crystal & space group & system & theory & remark & incompressibility [GPa] & measured \\
\hline
BeSnPSb & Cc & - & PET-MAD-S 1.6 (machine-learned potential) & - & 61 & - \\
Mn3Sn & Pm-3n & - & r²SCAN & not the ground state & 90 & Mn3Sn (hexagonal kagome, antiferromagnetic, P63/mmc): bulk modulus 64.5 GPa (single crystal, 300 K, resonant ultrasound spectroscopy) \\
Al3Se2 & R-3m & - & GGA-PBEsol & - & 63 & - \\
TaCu3 & Pmmn & - & MACE-MPA-0 (machine-learned potential) & - & 182 & - \\
LaHgGa2Al4 & P4/mmm & - & MACE-MPA-0 (machine-learned potential) & doubtful: it relaxed to a cell whose proportions differ from the given one's by over 8% & 72 & - \\
Hf3Pt & Pm-3n & cell parameters taken from Ti3Pt & SevenNet-l3i5 (machine-learned potential) & - & 403 & - \\
CaSbO3 & R-3 & - & SevenNet-l3i5+D3(BJ) (machine-learned potential) & - & 119 & - \\
CuInBr4 & C2/m & - & optB88-vdW & - & 22 & - \\
LaCuAuGe2 & I-4m2 & - & GGA-PBEsol & - & 106 & - \\
TiNi2Zn & P4/mmm & - & rVV10 & - & 144 & - \\
LiMgAsO4 & I-4 & - & GGA-PBEsol & - & 53 & - \\
Cs3NbO4 & I-42m & - & HSE & - & 27 & - \\
ScNbZr2Ti4As4 & Amm2 & - & MACE-MPA-0 (machine-learned potential) & - & 150 & - \\
HMnOI & Cmc21 & - & SevenNet-l3i5 (machine-learned potential) & - & 26 & - \\
Ti2Co3Mg2 & R3m & - & SevenNet-l3i5 (machine-learned potential) & - & 99 & - \\
MnNi5Ga4 & P4/mmm & - & MACE-MPA-0 (machine-learned potential) & - & 151 & - \\
Cu3Ga & Pm-3m & - & GGA-PBEsol & - & 152 & - \\
NiMoF6 & R-3 & - & GGA-PBEsol & - & 32 & - \\
C5H4F2OS2 & C2/c & - & SevenNet-0+D3(BJ) (machine-learned potential) & - & 11 & - \\
MgNiN & P4/mmm & - & MACE-MPA-0 (machine-learned potential) & - & 120 & - \\
CaAgGa3 & I-4m2 & - & r²SCAN & - & 66 & - \\
UPtAs2 & P4/nmm & - & PET-OMat-S (machine-learned potential) & - & 118 & - \\
Hf6AlGaN & P3m1 & cell parameters taken from Hf6InGaN & PET-OMat-S (machine-learned potential) & - & 112 & - \\
Co2NiGa3 & P4/mmm & - & MACE-MPA-0 (machine-learned potential) & doubtful: it relaxed to a cell whose proportions differ from the given one's by over 8% & 168 & - \\
Rb5RhTeO2 & P4/mmm & on the lattice of Rb5RhSeO2 & GGA-PBEsol & - & 26 & - \\
SrZnO2 & R-3m & - & vdW-DF2 & - & 63 & - \\
ordered Hf0.25Ti0.75S2 & C2/m & - & GFN1-xTB (tight binding) & - & 56 & - \\
Ta8Li & I4/mmm & - & PET-OMAD-S (machine-learned potential) & - & 164 & - \\
Cd3Zn2Se5 & Imm2 & - & SevenNet-0+D3(BJ) (machine-learned potential) & - & 55 & - \\
RbCoO6Cl & P312 & - & MACE-MPA-0 (machine-learned potential) & - & 59 & - \\
Ag3BiSe4 & P-43m & - & SG4 & - & 54 & - \\
KRhSe2 & R-3m & - & GGA-PBEsol & - & 58 & - \\